Calculated properties

L21 FeCo₂Ga, biaxial ε∥ = +1.6%, (001) plane | PBEsol+DMFT | largest long-lived d-shell local moment in the paramagnetic state: 2.591 μ_B | largest instantaneous d-shell magnetic moment: 2.794 μ_B
LiMgPtP (F4̄3m) | HSE06 | average volume per atom: 14.1 Å^3/atom
Fe₂Ni₂Al (R3̄m) | PET-OMat-S (machine-learned potential) | ΔHf: -0.23 eV per atom
MoN (P6₃/mmc), biaxial ε∥ = -2.4%, (101̄0) plane | r2SCAN | average volume per atom: 9.7 Å^3/atom [observed: unstrained MoN (P63mc): volume 10.01 Å³/atom (diffraction)]
La₂Lu₂S₄TeSe (C2) | HISS (remark: doubtful: the cell is unstable against strain in DFT) | bulk modulus K: 53 GPa
LuGaTe₃ (Cmc2₁) | r2SCAN+D3(BJ) | effective mass of electrons: 0.27 m_e
MoN₂F₄ (P1̄), -1.6% strain applied along the [100] axis | LDA+SOC | magnetization M: 0.28 Bohr magnetons per atom
Y₄Ti₄Si₃Ge (I4mm) | PET-OMat-S (machine-learned potential) | average volume per atom: 20.7 Å^3/atom
LaBiO2S (I4mm) | RPA@r2SCAN | ΔHf: -2.23 eV per atom
SrCd2Al3 (P6/mmm) | BEEF-vdW | ΔHf: -0.07 eV per atom
Y₂Pt₂Ni (Immm) | r2SCAN+rVV10 | average volume per atom: 19.5 Å^3/atom
MnAlSi (I4mm) | PBEsol+DMFT | largest long-lived d-shell local moment in the paramagnetic state: 0.028 μ_B | largest instantaneous d-shell magnetic moment: 1.745 μ_B